According to rVV10, W3Se2Te4 [P-6m2] (-1.6% uniaxial strain along [0001]) has a calculated Eg (direct) of 0.376 eV.
As measured, Cd0.6Mg0.4Te (alloy, F-43m) has a band gap of 2.35 eV (film, 5 K). At the hybrid DFT (HSE06) level, Mg2Cd3Te5 [I-4m2] shows a calculated Eg (direct) of 2.141 eV.
Experimentally, Mg2SiO4 (forsterite, olivine, Pnma) has a band gap of 8.8 eV (approximate). At the TASK level, magnesium orthosilicate (Mg2SiO4) [I-42d] shows a calculated Eg (direct) of 7.319 eV.
At the DD-r²SCANH level, CsScCdBr6 [P312] shows a calculated Eg (direct) of 5.997 eV.
According to hybrid DFT (HSE06), NaIn2GaBr4 [P2/m] (on the lattice of NaIn2GaI4) has a calculated Eg (direct) of 2.684 eV.
At the DFT (LDA) level, InAl4P3As2 [R3m] (at 1.5 GPa) shows a calculated Eg (direct) of 1.808 eV.
Measurements on unstrained SiC (3C, F-43m) find a smallest direct gap of 6.0 eV (298 K). At the MGGAC level, zinc-blende silicon carbide (+1% biaxial strain in the (111) plane) shows a calculated Eg (direct) of 5.281 eV.
According to DD-RSH-CAM, CsLi2N [P1] has a calculated Eg (direct) of 1.727 eV.
At the hybrid DFT (HSE06) level, Zn2STe [P3m1] (+3% uniaxial strain along [0001]) shows a calculated Eg (direct) of 1.077 eV.
At the DFT-PBEsol level, In3AlP3As [Pmm2] shows a calculated Eg (direct) of 0.769 eV.
At the DFT (LDA) level, Ca2OTe [I-42d] shows a calculated Eg (direct) of 2.610 eV.
According to DSH, trilithium arsenate (Li3AsO4) [I-42m] has a calculated Eg (direct) of 9.152 eV.